hexagonal diamond Si (#194), +1% uniaxial deformation along [0001] by modified Tersoff (force field) (remark: without LO-TO splitting) → highest zone-center phonon frequency 610 cm-1; vs measured: unstrained Si (4-layer polytype, P63/mmc): highest zone-centre phonon = 516 cm⁻¹ (powder, Raman at room temperature)
AlFe2Si (#123), ε_biax = -3.6% in the (100) plane by SCAN → theoretical band gap 0.00 eV